Computed values

Within SCAN+rVV10, antiperovskite Sc3AlC is found to have a density of states within about 0.2 eV of the Fermi level of 0.131 states/eV per atom.
Within TM, CoCu7 (Fm-3m) (remark: not the ground state) is found to have a formation energy of 0.07 eV/atom.
SrBaNI (P-3m1) was studied in r2SCAN (remark: without LO-TO splitting), where its highest zone-center phonon frequency equals 405 cm-1.
Experiment gives CV2 (Pbcn) a volume of 10.99 Å³/atom (diffraction). Within LDA, CV2 (P-3m1) is found to have a volume of 10.4 Å³/atom.